| crystal | space group | system | method | theoretical minimum direct band gap [eV] | experiment |
|---|---|---|---|---|---|
| I4InNaRb2 | P2/m, no. 10 | - | GGA-PBEsol | 2.700 | - |
| HfS4Zr | P-3m1, no. 164 | +2.25% biaxial strain parallel to (0001), zero out-of-plane strain | LDA | 1.197 | - |
| Al3AsGaSb3 | Pmm2, no. 25 | - | HSE | 1.232 | - |
| MgHgO2 | R-3m | - | r2SCAN+D3(BJ) | 2.829 | - |
| C4CdHgN4S4 | I-4, no. 82 | - | HSE | 3.728 | band gap 3.27 eV |
| BS3Y | C2/m, no. 12 | under biaxial strain of +2.25% in the (001) plane | DD-RSH-CAM | 2.730 | - |
| delafossite silver aluminium oxide | R-3m, no. 166 | +1% biaxial strain parallel to (0001), zero out-of-plane strain | DD-RSH-CAM | 5.125 | - |
| dilithium peroxide | P42/mnm, no. 136 | under biaxial strain of -3% in the (001) plane | RS-DDH | 7.956 | unstrained LiO (P63/mmc): optical gap 3.0 eV (powder, 295 K, UV/Vis diffuse reflectance) |
| CaCd2Cs2S4 | C2/m, no. 12 | -1.2% uniaxial strain parallel to [100] | HISS+SOC | 3.456 | - |
| Bi2O6SrZr | R3, no. 146 | - | HSE12s | 4.392 | - |
| BaLi4P2 | R-3m, no. 166 | - | r2SCANh | 2.254 | - |
| cadmium peroxide | Pa-3, no. 205 | using the ZnO2 cell parameters | r2SCAN+D4 | 2.607 | - |
| Mg3O4Zn | R-3m, no. 166 | - | r2SCAN+D4 | 4.140 | - |
| B2N5Sc3 | R3m, no. 160 | - | HSE | 3.510 | - |
| AgCl6Cs2Rh | Fm-3m, no. 225 | using the Cs2KRhCl6 cell parameters | revTPSS | 0.748 | - |
| CdHgS6Zn4 | P3m1, no. 156 | - | r2SCANh | 1.799 | - |